Computed values

At the r²SCAN level, ZrSnTe4 [Cmmm] shows a heat of formation of -0.4 eV per atom. At the r²SCAN level, SnTeO5 [Amm2] (remark: doubtful: it includes the strain energy of another functional's geometry) shows a heat of formation of -1.1 eV per atom. According to PBE+D3(BJ), Ag3In4Bi [Pm] (remark: doubtful: it includes the strain energy of another functional's geometry) has a heat of formation of 0.0 eV per atom. According to PBE, hexagonal potassium chloride (KCl) [No. 194] has a heat of formation of -1.9 eV per atom. Experiment gives KCl (Fm-3m) a formation enthalpy of -436.7 kJ/mol (298 K, Kubaschewski thermochemical tables).